Computed values

* orthorhombic La4310 (space group Cmce): HSE06+D3 computed VBM–CBM gap 0.00 eV
* copper aluminum telluride (space group I4̄2d): B3LYP a-axis lattice constant 6.176 Å, unit cell dimension c 12.178 Å; vs experiment: a = 5.976, c = 11.8 Å (chalcopyrite, 298 K)
* Cr3C2 (space group Pnma): BLYP second-order elastic constant C33 422 GPa, second-order elastic constant C44 196 GPa, second-order elastic constant C66 198 GPa
* BaGa2Si2O8 (space group C2/c): RPBE high-frequency dielectric constant ε∞ 2.80
* spinel zinc cobaltite: r²SCAN+U highest Γ-point phonon frequency including LO-TO splitting 730 cm-1
* Ba₃GeS₅ (space group Pnma), after r2SCAN+rVV10 structural relaxation: HLE17 computed VBM–CBM gap 2.36 eV; vs experiment: band gap 3.0 eV (orthorhombic, single crystal)
* CsYHgSe₃ (space group Cmcm): r²SCANh a-axis lattice constant 4.268 Å, unit-cell edge length b 16.116 Å, unit cell dimension c 11.112 Å; vs experiment: a = 4.223, b = 15.839, c = 10.997 Å (153 K, diffraction, on the paper's own axes)
* CrB-type YSi (space group Cmcm): BLYP average volume per atom 22.6 Å3/atom
* iron(II) chromite (space group Fd3̄m): DFT-r2SCAN a-axis lattice constant 8.352 Å; vs experiment: a = 8.378 Å (powder)
* CaV2O6 (space group C2/m): HSE06+D3 computed lowest direct bandgap 4.61 eV
* NaV2O5 (space group Pmmn): BLYP high-frequency dielectric constant ε∞ 6.78; vs experiment: electronic permittivity 4.9 (single crystal, along a, 300 K, oscillator fit to infrared reflectivity)
* Eu2O2(SO4) (space group C2/c): DFT-PBEsol a-axis lattice constant 13.559 Å, unit-cell edge length b 4.195 Å, unit cell dimension c 8.131 Å, interaxial angle β 107.83 deg
* RTP (rubidium titanyl phosphate): r²SCANh computed VBM–CBM gap 4.51 eV; vs experiment: optical gap 3.35 eV (along b, polarized transmission)
* K₂ZnSn₂Se₆ (space group P4/ncc), after r2SCAN+rVV10 structural relaxation: DFT-HSE06 computed lowest direct bandgap 2.54 eV
* Pd₃Pb (space group Pm3̄m): revPBE+D3 average volume per atom 16.3 Å3/atom; vs experiment: volume 16.16 Å³/atom (diffraction)
* AlB2-type chromium diboride: BLYP (remark: in its own antiferromagnetic order) net magnetization 0.00 μB/atom
* delta-Er2S3 (space group P21/m), on the r2SCAN structure: an optimally tuned hybrid (remark: 4f levels left out) computed VBM–CBM gap 2.85 eV; vs experiment: band gap 2.58 eV (monoclinic, single crystal)
* isoferroplatinum (FePt₃): MS2 average volume per atom 14.3 Å3/atom; vs experiment: volume 14.42 Å³/atom (diffraction)
* Ba₂SmInTe₅ (space group Cmc2₁), after r2SCAN+rVV10 structural relaxation: PBEsol with ACBN0's U's (remark: 4f levels left out) computed VBM–CBM gap 1.18 eV
* Pb5Ge3O11 (space group P3): PBE+D3 modulus of elasticity in shear (isotropic) 21.0 GPa, orientation-averaged Young's modulus 50.7 GPa, ν (polycrystalline) 0.205, second-order elastic constant C11 54.5 GPa, second-order elastic constant C12 18.0 GPa, second-order elastic constant C13 8.8 GPa; vs experiment: shear modulus 23.91 GPa (trigonal, single crystal, 298 K, Hill average of single-crystal constants, adiabatic, resonance), Poisson's ratio 0.249 (trigonal, single crystal, 298 K, Hill average of single-crystal constants, adiabatic, ultrasonic pulse), C11 67.8 GPa (298 K, ultrasonic pulse superposition), C12 25.2 GPa (298 K, ultrasonic pulse superposition), C13 18.9 GPa (298 K, ultrasonic)
* Mg₃Cd (space group P6₃/mmc): MS2 a-axis lattice constant 6.235 Å, unit cell dimension c 5.049 Å; vs experiment: a = 6.306, c = 5.08 Å (DO19)
* zinc-blende cuprous bromide: DFT-PBEsol bulk elastic modulus 55 GPa; vs experiment: bulk modulus 36.6 GPa (powder, high-pressure neutron diffraction)
* V₂GeC MAX phase: RPBE average volume per atom 12.2 Å3/atom
* CaTaO2N (space group Pmc21): MS2 ΔEf -2.46 eV per atom
* matlockite-type lead bromofluoride: DFT-HSE06 computed VBM–CBM gap 3.59 eV
* BaFeF4 (space group Cmc21): DFT-PBE low-frequency dielectric constant 13.6
* Ba₂YGaTe₅ (space group Cmc2₁): rev-vdW-DF2 average volume per atom 35.1 Å3/atom; vs experiment: volume 34.73 Å³/atom (153 K, diffraction)
* C40 vanadium disilicide: AM05 a-axis lattice constant 4.511 Å, unit cell dimension c 6.317 Å; vs experiment: a = 4.571, c = 6.372 Å
* cubic barium fluoride, at the r2SCAN geometry: r²SCAN with independent particles and HSE06's gap high-frequency dielectric constant ε∞ 2.26; vs experiment: electronic permittivity 2.18
* ilmenite nickel titanium oxide: PBE0 low-frequency dielectric constant 18.7; vs experiment: static permittivity 17.8 (ceramic, microwave frequency (GHz))
* spinel-type zinc potassium cyanide: r²SCAN+rVV10 modulus of elasticity in shear (isotropic) 3.79 GPa, orientation-averaged Young's modulus 10.7 GPa, ν (polycrystalline) 0.414, second-order elastic constant C11 27.8 GPa, second-order elastic constant C12 17.1 GPa, second-order elastic constant C13 17.1 GPa
* NaYbS₂ (space group R3̄m): vdW-DF3-opt2 computed VBM–CBM gap 0.00 eV; vs experiment: band gap 2.7 eV (optical absorption)